Computed values

PET-OMat-S+D3(BJ) (machine-learned potential) predicts that HfZr2GeO8 (space group Amm2) (at 1.5 GPa) has a volume of 11.0 Å³/atom.

rigid-ion Morse (force field) predicts that NiZnO<sub>2</sub> (space group P-4m2) (remark: not the ground state; doubtful: it relaxed to a cell whose proportions differ from the given one's by over 8%) has a shear modulus (Hill average) of 35.72 GPa, a Young's modulus (Hill average) of 99.16 GPa and a highest zone-centre vibration of the computed cell of 624.9 cm⁻¹.

MACE-MPA-0 (machine-learned potential) gives YSc<sub>3</sub>AlN<sub>5</sub> (space group R3m) a lowest optical phonon at the zone centre (negative if imaginary) of 111.6 cm⁻¹.

PET-OMat-S (machine-learned potential) gives NiFe (space group P4/nmm) a volume of 11.2 Å³/atom. Experiment gives NiFe (P4/mmm) a volume of 11.49 Å³/atom (diffraction).